- orthorhombic BaO$_3$Ti, +2.4% isotropic strain within the (100) plane: r2SCAN meta-GGA energy relative to the unstrained cell 5.822 meV/atom, mean in-plane stress, positive in tension 3.047 GPa
- CuSbSe$_2$ in P4mm: rev-vdW-DF2 density of states within about 0.2 eV of the Fermi level 0.241 states/eV per atom, mean Fermi velocity 9.173 10⁵ m/s
- ordered Ga$_{0.5}$Al$_{1.5}$O$_3$ in R3: PBE+D3 hole mass (harmonic mean over directions) 1.821 m_e
- ordered Hf$_{0.25}$Ti$_{0.75}$O$_2$ in C222, P = 16 GPa: GW (G0W0 from PBEsol) calculated smallest direct gap 3.766 eV
- CdI2-type Se$_2$Sn, under +3.6% shear between [1$\bar{1}$00] and [0001]: DFT-LDA (remark: doubtful) mean electron effective mass 0.29 electron masses [experiment: unstrained Se2Sn (trigonal, P-3m1): electron mass = 2.9 m_e (density-of-states)]
- CaO$_4$Zn$_3$ in I$\bar{4}$2m, uniaxial strain ∥ [100]: +1%: GGA-PBE calculated band gap 1.48 eV
- MoN$_2$V in P4/mmm: GGA-PBE (remark: doubtful) density of states within about 0.2 eV of the Fermi level 0.762 states/eV per atom
- CuSSeV in Pmm2, -1% isotropic strain within the (001) plane: AM05 net magnetic moment 0.50 μB per atom
- wurtzite AlSb in P63mc, +1% biaxial strain in the (11-20) plane: PET-OMat-S (machine-learned potential) energy relative to the unstrained cell 1.793 meV/atom, mean in-plane stress, positive in tension 0.941 GPa
- AsGa$_3$PSb in P3m1: PBE+D3 volume 24.5 Å³ per atom
- GeTe$_4$Y$_2$ in I$\bar{4}$m2: PET-OMat-S (machine-learned potential) formation energy -0.97 eV per atom
- ilmenite-type MnGeO3 in R-3, +2.4% biaxial strain in the (0001) plane, other dimensions held: GGA-PBE largest spin moment on one atom 4.787 μB [experiment: MnGeO3 (R-3): ordered moment = 4.6 μB (for Mn, at 4.2 K, by neutron diffraction, on a powder)]
- NiPt$_3$Si$_4$ in Pm, +2.4% isotropic strain within the (001) plane: GGA-PBE density of states within about 0.2 eV of the Fermi level 0.259 states/eV per atom, energy relative to the unstrained cell 12.42 meV/atom, mean in-plane stress, positive in tension 5.590 GPa
- ordered Ba$_{0.5}$Ca$_{0.5}$MnBi$_2$ in P4mm, -2% isotropic strain within the (100) plane: GGA-PBE (remark: not the ground state) spin polarisation near the Fermi level -10.02 %, largest spin moment on one atom 3.770 μB
- Sn2SSe in R-3m: MACE-MPA-0 (machine-learned potential) shear modulus (Hill average) 19.68 GPa, Young's modulus (Hill average) 52.35 GPa, elastic constant C11 75.62 GPa, elastic constant C12 32.90 GPa, elastic constant C13 44.29 GPa, elastic constant C33 67.85 GPa
- HfMgO$_3$ in R3m, in the unit cell of MgTiO$_3$: vdW-DF-cx mean electron effective mass 0.37 electron masses
- CoMn in P$\bar{6}$m2, in the unit cell of TiCo: GGA-PBEsol mean distance to the nearest neighbour 2.496 Å, mean distance from the Mn site to its 6 nearest neighbours 2.496 Å
- AgInSe$_2$ in P4/nmm, +3% isotropic strain within the (001) plane: r2SCAN meta-GGA calculated band gap 0.00 eV [experiment: unstrained AgInSe2 (I-42d): band gap = 1.23 eV (approximate value)]
- Si$_6$Ta$_2$Ti in C222: optB88-vdW calculated band gap 0.00 eV
- CuAu-ordered Ga$_{0.5}$Al$_{0.5}$As: r²SCAN+rVV10 shear modulus (Hill average) 45.99 GPa, Young's modulus (Hill average) 114.9 GPa, Poisson's ratio (Hill average) 0.249, Vickers hardness (empirical estimate) 6.944 GPa, longitudinal speed of sound in a polycrystal 5.515 km/s
- ordered MoS$_{1.5}$Se$_{0.5}$ in P3m1: HSE06@PBE calculated smallest direct gap 1.878 eV
- ordered ZrSi$_{0.5}$Ge$_{1.5}$N$_4$ in Cm: HSE06@PBE calculated band gap 2.13 eV
- SiO2 in P6222: GGA-PBEsol volume 13.8 Å³ per atom [experiment: volume = 13.23 Å³/atom (diffraction)]
- cubic K$_3$Sb in Fm$\bar{3}$m: DFT-LDA (remark: without LO-TO splitting) highest zone-center phonon frequency 122 cm⁻¹